Simulation summary

BaBi2Te4 (barium bismuth telluride) in R-3m / MGGAC / calculated minimum direct band gap: 1.227 eV
alpha-yttrium sulfide fluoride in P4/nmm / HSE / calculated minimum direct band gap: 2.238 eV
cubic potassium tantalum oxide, -0.75% (110) biaxial strain / HSE / calculated minimum direct band gap: 4.130 eV [lab value: unstrained KTaO3 (Pm-3m): smallest direct gap = 4.15 eV (295 K, spectroscopic ellipsometry)]
vacancy-ordered double perovskite cesium hexabromohafnate in Fm-3m / evGW0@r2SCAN / calculated minimum direct band gap: 6.118 eV
CaTi2S5 (calcium titanium sulfide) in C2 / r2SCAN0 / calculated minimum direct band gap: 2.408 eV
Ga2Ag2TeSe3 in C2, lattice parameters set to Ag2Al2TeSe3 values / GW (G₀W₀@r2SCAN) / calculated minimum direct band gap: 1.387 eV
LaCO3F in P-62m / HISS+SOC / calculated minimum direct band gap: 8.136 eV
Ga2In3P4As in Imm2, -0.5% (001) biaxial strain / DD-r2SCANH / calculated minimum direct band gap: 1.458 eV
sodium metaborate in Cmc21 / DFT-LDA (remark: doubtful: it relaxed to a cell whose proportions differ from the given one's by over 8%) / calculated minimum direct band gap: 4.440 eV
delta-gallium(II) selenide, uniaxial strain ε = -1% along [11-20] / GW (G₀W₀@PBEsol) / calculated minimum direct band gap: 1.987 eV [lab value: GaSe (P63mc): band gap = 3.5 eV (film, 1 layer, 77 K, scanning tunnelling spectroscopy)]
KNaPH in P3m1 / HSE / calculated minimum direct band gap: 2.173 eV / hole effective mass mh* harmonically averaged over directions: 0.976 mₑ
TiMnCoSn intermetallic in F-43m / HSE / calculated minimum direct band gap: 1.359 eV
Li2GaAlO4 (lithium gallium aluminum oxide) in I-4 / HSE / calculated minimum direct band gap: 6.027 eV
Al4GaN5 (aluminum gallium nitride) in Immm, -2.4% (001) biaxial strain / r2SCAN+D4 / calculated minimum direct band gap: 4.054 eV
MgHg2Cd2S5 (magnesium mercury cadmium sulfide) in Imm2, lattice parameters set to MgHg2Zn2S5 values / HSE / calculated minimum direct band gap: 1.712 eV
GeSc2Se4 in R3m / HSE03 / calculated minimum direct band gap: 1.213 eV